Simulation summary

Calculations on CsEuAsTe3 [P2_1/c, #14] with r2SCAN+rVV10 (remark: the magnetic order is undecided) yield a largest atomic magnetic moment of 6.86 μB, a μ_0M_s of 0.00 T and an energy of the lowest non-ferromagnetic order relative to the ferromagnetic state of 0.0 meV per magnetic atom.

With r2SCAN meta-GGA, we obtain for Cd15AuO8Te8 [P1, #1] a largest atomic magnetic moment of 0.21 μB, a μ_0M_s of 0.00 T and an energy of the lowest non-ferromagnetic order relative to the ferromagnetic state of -1 meV per magnetic atom.

With r2SCAN meta-GGA, we obtain for Gd24ScGa7O48 [Cm, #8] (remark: the magnetic order is undecided) a largest atomic magnetic moment of 6.87 μB, a μ_0M_s of 0.00 T and an energy of the lowest non-ferromagnetic order relative to the ferromagnetic state of -3 meV per magnetic atom.

With r2SCAN meta-GGA, we obtain for La7Ga16MoO36 [Cm, #8] (remark: the magnetic order is undecided) a largest atomic magnetic moment of 1.55 μB, a μ_0M_s of 0.05 T and an energy of the lowest non-ferromagnetic order relative to the ferromagnetic state of 0.0 meV per magnetic atom.

With r2SCAN meta-GGA, we obtain for Ti6CrCo5 [Cmmm, #65] a largest atomic magnetic moment of 1.30 μB, a μ_0M_s of 0.22 T, a spin polarization ratio at the Fermi energy (absolute value) of 60 % and an energy of the lowest non-ferromagnetic order relative to the ferromagnetic state of 43 meV per magnetic atom.

Calculations on L11 NiCu [R-3m] with r2SCAN+rVV10 (remark: the magnetic order is undecided) yield a largest atomic magnetic moment of 0.45 μB, a μ_0M_s of 0.00 T, a spin polarization ratio at the Fermi energy (absolute value) of 0.00 % and an energy of the lowest non-ferromagnetic order relative to the ferromagnetic state of -3 meV per magnetic atom.

Calculations on kusachiite (Bi2CuO4) with r2SCAN meta-GGA yield a largest atomic magnetic moment of 0.62 μB, a μ_0M_s of 0.00 T and an energy of the lowest non-ferromagnetic order relative to the ferromagnetic state of -11 meV per magnetic atom. As measured, it has an ordered moment of 0.93 μB (for Cu, 1.5 K, neutron powder diffraction).

With optB88-vdW, we obtain for 1T-CrSe2 a largest atomic magnetic moment of 2.44 μB, a μ_0M_s of 0.42 T, a spin polarization ratio at the Fermi energy (absolute value) of 67 % and an energy of the lowest non-ferromagnetic order relative to the ferromagnetic state of 32 meV per magnetic atom.

With r2SCAN meta-GGA, we obtain for Co11RhGa24 [I4/mmm] (remark: the magnetic order is undecided) a largest atomic magnetic moment of 0.31 μB, a μ_0M_s of 0.04 T, a spin polarization ratio at the Fermi energy (absolute value) of 5 % and an energy of the lowest non-ferromagnetic order relative to the ferromagnetic state of 2 meV per magnetic atom.

With r2SCAN+U, we obtain for W2O2(PO4)(P2O7) [P2_1/c, #14] a largest atomic magnetic moment of 0.33 μB, a μ_0M_s of 0.00 T and an energy of the lowest non-ferromagnetic order relative to the ferromagnetic state of -8 meV per magnetic atom.

Calculations on Y6C3I2 [C2/m] with r2SCAN meta-GGA yield a largest atomic magnetic moment of 0.05 μB, a μ_0M_s of 0.00 T, a spin polarization ratio at the Fermi energy (absolute value) of 0.00 % and an energy of the lowest non-ferromagnetic order relative to the ferromagnetic state of -8 meV per magnetic atom.

With r2SCAN meta-GGA, we obtain for LaFe2Al10 [Cmcm, #63] a largest atomic magnetic moment of 1.30 μB, a μ_0M_s of 0.00 T, a spin polarization ratio at the Fermi energy (absolute value) of 0.00 % and an energy of the lowest non-ferromagnetic order relative to the ferromagnetic state of -15 meV per magnetic atom.